* InGaN2 (space group Cm, #8): PBEsol average volume per atom 13.4 Å^3/atom
* CuAlGeSe4 (space group I-4, #82), under biaxial strain of -1% in the (100) plane: PBEsol average volume per atom 22.5 Å^3/atom
* Pb3Cd2S4Se (space group R3m, #160): MACE-MPA-0 (machine-learned potential) G_Hill 17.52 GPa, isotropic Young's modulus in the Voigt–Reuss–Hill (VRH) scheme 47.38 GPa, Poisson's ratio (Voigt–Reuss–Hill average) 0.352, polycrystalline longitudinal elastic wave velocity vl 3.307 km s⁻¹, transverse wave speed cT in a polycrystalline solid 1.581 km s⁻¹, θD^el 181.1 K
* BiRuO3 (space group R3m, #160), at the lattice parameters of BiFeO3: PBE density of electronic states g(E) within roughly 0.4 eV on either side of the Fermi level 0.651 states/eV per atom
* MoPBr (space group P-6m2): PBE+D3(BJ) ρ 6.435 g/cm³, mean NN distance 2.533 Å, unit-cell parameter a 3.185 Å, lattice parameter c 12.15 Å, mean distance between the phosphorus site and the 3 closest atoms 2.436 Å
* Sn2Cd2SeTe3 (space group Pmm2, #25), -2.4% [001] uniaxial strain: rev-vdW-DF2 density of electronic states g(E) within roughly 0.2 eV on either side of the Fermi level 0.219 states/eV per atom, elastic strain energy 3.045 meV/atom, uniaxial stress (tension positive) -1.343 GPa
* TiGeN2O (space group Cc, #9): PBE average volume per atom 15.8 Å^3/atom
* GeS, nanosheet, at the lattice parameters of GeSe: HSE06 calculated electronic band gap 2.41 eV
* CdZn4S5 (space group R3m, #160): PBEsol formation energy from the elements -0.76 eV per atom
* ThInTe (space group P4/nmm, #129): PBEsol formation energy from the elements -0.81 eV per atom
* HfTi5C3N3 (space group Cm, #8), under biaxial strain of +1.2% in the (100) plane: r2SCAN density of electronic states g(E) within roughly 0.4 eV on either side of the Fermi level 0.304 states/eV per atom, elastic strain energy 5.424 meV/atom, mean in-plane normal stress in the tension-positive convention 7.054 GPa
* Au2In (space group I4/mmm, #139), at the lattice parameters of Au2Al: r2SCAN minimum optical phonon frequency ω_min at the Γ point (imaginary modes negative) 125.2 1/cm
* La2RhZn (space group P4/mmm, #123): PET-OMat-S (machine-learned potential) formation energy from the elements -0.48 eV per atom
* rock-salt CuO: r2SCAN DOS(EF) 0.717 states/eV per atom, mean magnitude of the group velocity on the Fermi surface 4.724 10⁵ m/s
* Sn2SO5 (space group C2/m, #12): r2SCAN average volume per atom 14.6 Å^3/atom
* MnP-type NiSi: PBEsol unit-cell parameter a 5.090 Å, cell parameter along the b axis 3.378 Å, lattice parameter c 5.519 Å, ρ 6.074 g/cm³, mean NN distance 2.267 Å, distance from silicon to the closest atom in its first coordination shell 2.267 Å; vs experimental value: a = 5.18, b = 3.34, c = 5.62 Å (diffraction, on the paper's own axes), density 5.97 g/cm³ (orthorhombic, calculated from X-ray lattice constants)